DFT results

monoclinic SiSe₂ (silicon diselenide) [P2₁/c, monoclinic] by r2SCAN+rVV10 (remark: without LO-TO splitting) => highest zone-center phonon frequency 481 cm⁻¹ [experiment: SiSe2 (bulk chain structure of edge-sharing tetrahedra, Ibam): highest zone-centre phonon = 515 cm⁻¹ (Raman)]